First-principles data

Li$_2$ZnAl in #216 by linear response in PBEsol => electron-phonon coupling λ 0.30
LaRhP in P-6m2 by linear response in PBEsol => electron-phonon coupling λ 1.29 [lab value: LaRhP (I41md): electron–phonon coupling constant 0.52]
SrBeGe in #194 by linear response in PBEsol => electron-phonon coupling λ 0.26
Pt$_3$Bi$_2$ in #166 by linear response in PBEsol => electron-phonon coupling λ 0.36
In$_3$SbTe$_2$ in #71 by linear response in PBEsol => electron-phonon coupling λ 0.40
Nb$_3$TcCo$_2$ in #42 by linear response in PBEsol => electron-phonon coupling λ 0.72
ZrP in Fm-3m by linear response in PBEsol => electron-phonon coupling λ 0.64
Y$_3$CdO in #221 by linear response in PBEsol => electron-phonon coupling λ 0.23
NaPt$_2$H$_6$ in #123 by linear response in r2SCAN => electron-phonon coupling λ 0.33
PtCuAl4 in P4/mmm by linear response in PBEsol => electron-phonon coupling λ 0.33
MoAlSi in #43 by linear response in PBEsol => electron-phonon coupling λ 0.33
Heusler LuPd2In in Fm-3m by linear response in PBEsol => electron-phonon coupling λ 0.46
ZnInGa$_3$ in #107 by linear response in PBEsol => electron-phonon coupling λ 0.94
Y2Rh3Si in R-3m by linear response in PBEsol => electron-phonon coupling λ 0.44
YCo$_2$B$_2$ in #139 by linear response in PBEsol => electron-phonon coupling λ 0.21
B2 LiTl by linear response in r2SCAN => electron-phonon coupling λ 0.82
NaLi$_2$P$_2$ in #139 by linear response in PBEsol => electron-phonon coupling λ 0.28
Li$_2$Pd$_3$H$_3$ in #139 by linear response in r2SCAN => electron-phonon coupling λ 0.50
La$_2$ThIn in #123 by linear response in PBEsol => electron-phonon coupling λ 1.39
Mg$_3$AgAl$_3$Si$_2$ in #189 by linear response in PBEsol => electron-phonon coupling λ 0.38
LaIrP in #109 by linear response in PBEsol => electron-phonon coupling λ 0.86 [lab value: electron–phonon coupling constant 0.67 (by McMillan's formula, review quoting the group's 2014 measurements)]
Nb$_2$Cd in #69 by linear response in PBEsol => electron-phonon coupling λ 0.65
B2 MgHg by linear response in PBEsol => electron-phonon coupling λ 0.53
ScMoC$_2$ in #166 by linear response in PBEsol => electron-phonon coupling λ 0.93